Computed values

According to DD-RSH-CAM with spin-orbit coupling, tetragonal NaInSe<sub>2</sub> (I-42d) has an offset of the lowest direct gap above the band gap calculated with DD-RSH-CAM of 0.00 eV. According to r²SCAN, a neutral N vacancy (V<sub>N</sub>) in trigonal Zr<sub>3</sub>C<sub>2</sub>N (P-3m1) has a ΔM<sub>tot</sub> per vacancy of 0.00 Bohr magnetons. According to r²SCAN, tetragonal ThMgPb (I4/mmm) has a net magnetic moment μ of 0.00 μ_B/atom. According to r2SCAN+rVV10, monoclinic Nb<sub>2</sub>Se<sub>3</sub> (P2<sub>1</sub>/m) has a net magnetic moment μ of 0.00 μ_B/atom. According to r2SCAN+rVV10, the (100) surface of orthorhombic Li<sub>2</sub>SnTeO<sub>6</sub> (Pnn2) has an EA (semi-local DFT) of 4.91 eV and a semilocal ionisation potential IP = E<sub>vac</sub> − E<sub>V</sub> of 8.30 eV. According to HSE, monoclinic Ni(C<sub>2</sub>H<sub>3</sub>N)<sub>2</sub>Br<sub>2</sub>·4H<sub>2</sub>O (P2<sub>1</sub>/c) has a calculated VBM–CBM gap of 5.53 eV. At the r²SCAN level, tetragonal Ni<sub>3</sub>Cu<sub>4</sub>Zn (P4/mmm) shows a ρ of 9.20 g cm⁻³, an energy above the convex hull of competing phases of 48 meV/atom, an E<sub>coh</sub> of 3.89 eV atom⁻¹ and a density of states at the Fermi energy of 0.62 per eV per atom. At the r2SCAN+rVV10 level, monoclinic BiIn<sub>2</sub>GaS<sub>6</sub> (P2<sub>1</sub>/m) shows a net magnetic moment μ of 0.00 μ_B/atom. According to r²SCAN, the (510) surface of orthorhombic Ca<sub>3</sub>Ni<sub>4</sub>Ge<sub>4</sub> (Immm) (spin-unpolarized) has an electron work function of 3.19 eV. According to r²SCAN, the (21-30) surface of hexagonal YSi<sub>2</sub> (P6/mmm) has an electron work function of 4.05 eV. In the lab, YSi2 (phase not stated) shows a work function of 3.48 eV (thermionic emission). At the the study of doping limits (r2SCAN+rVV10, against HSE06's band edges) level, chalcopyrite CuGaS<sub>2</sub> shows an n-type doping limit below the conduction band minimum of 0.77 eV and a p-type Fermi level limit above E<sub>v</sub> of -0.35 eV. According to r²SCAN, cubic MgPd<sub>6</sub>In (Fm-3m) has a ρ of 10.34 g cm⁻³, an energy above the convex hull of competing phases of 18 meV/atom, an E<sub>coh</sub> of 4.06 eV atom⁻¹ and a density of states at the Fermi energy of 0.88 per eV per atom. At the RPBE level, the (110) surface of lacunar spinel GaNb<sub>4</sub>Se<sub>8</sub> (slab: large) shows a ΔE_H (RPBE) of 0.19 eV. At the r²SCAN level, rhombohedral CaZrN<sub>2</sub> (R-3m) shows an enthalpy of formation of -1.77 eV atom⁻¹. At the r²SCAN level, the (100) surface of Cu5Zn8 (I-43m) shows an electron work function of 4.52 eV. According to r²SCAN, orthorhombic TiAlGe (Cmcm) has a net magnetic moment μ of 0.00 μ_B/atom. At the r²SCAN level, tetragonal CaSc<sub>5</sub>Pd<sub>6</sub> (P4/mmm) shows a ρ of 6.76 g cm⁻³, an energy above the convex hull of competing phases of 1 meV/atom, an E<sub>coh</sub> of 4.78 eV atom⁻¹ and a density of states at the Fermi energy of 0.55 per eV per atom. According to r2SCANh, orthorhombic Sr<sub>2</sub>Fe<sub>2</sub>O<sub>5</sub> (Fmmm) has a calculated E<sub>g</sub>^dir of 2.73 eV, a ρ of 5.00 g cm⁻³ and an energy above the convex hull of competing phases of 29 meV/atom. When Sr2Fe2O5 (Ima2) is measured, the band gap is 2.0 eV (film, optical transmission edge). According to r2SCAN+rVV10, M'-type GdTaO<sub>4</sub> has a calculated VBM–CBM gap of 4.50 eV. At the r²SCAN level, ZrTi3As2 (I4mm) shows a mean atomic volume of 16.9 Å³ per atom. At the r²SCAN level, shortite Na<sub>2</sub>Ca<sub>2</sub>(CO<sub>3</sub>)<sub>3</sub> shows a depth of the hole polaron level of 2.49 eV and a self-trapping energy of the hole polaron of 0.975 eV. At the r²SCAN level, trigonal Fe<sub>7</sub>Ni<sub>2</sub> (P-3m1) shows a shear elastic modulus of 88 GPa and a Young's modulus of 229 GPa. According to r2SCAN+rVV10, ZrB4 (P4/mbm) (no spin) has an enthalpy of formation of -0.42 eV atom⁻¹. According to r²SCAN, monoclinic Gd<sub>2</sub>Si<sub>2</sub>O<sub>7</sub> (P2<sub>1</sub>/c) has a shear elastic modulus of 54 GPa and a Young's modulus of 139 GPa. According to r²SCAN, monoclinic Ni<sub>19</sub>Ge<sub>12</sub> (C2) has an average energy of a set of vacancies of 0.62 eV. At the r²SCAN level, Cd2P2Se6 (R-3) shows a high-frequency dielectric constant ε<sub>∞</sub> (r2SCAN) of 7.71. At the r²SCAN level, orthorhombic NdNiGa (Pnma) shows a ρ of 7.99 g cm⁻³, an energy above the convex hull of competing phases of -8 meV/atom and a density of states at the Fermi energy of 0.63 per eV per atom. According to r2SCAN+rVV10, NaInTe2 (I-42d) has a net magnetic moment μ of 0.00 μ_B/atom. According to r²SCAN, monoclinic CoNbO<sub>4</sub> (C2/m) has a mean atomic volume of 11.7 Å³ per atom. As measured, it has a volume of 11.76 Å³/atom (diffraction). According to HSE, monoclinic Zn<sub>3</sub>In<sub>2</sub>Te<sub>6</sub> (C2) has a calculated VBM–CBM gap of 1.78 eV. According to r²SCAN, TaAu5 (P4/mmm) has a ρ of 18.45 g cm⁻³, an energy above the convex hull of competing phases of 4 meV/atom, an E<sub>coh</sub> of 4.23 eV atom⁻¹ and a density of states at the Fermi energy of 0.45 per eV per atom. At the HSE level, monoclinic Na<sub>2</sub>ZnO<sub>2</sub> (P2<sub>1</sub>/c) shows a calculated E<sub>g</sub>^dir of 3.14 eV.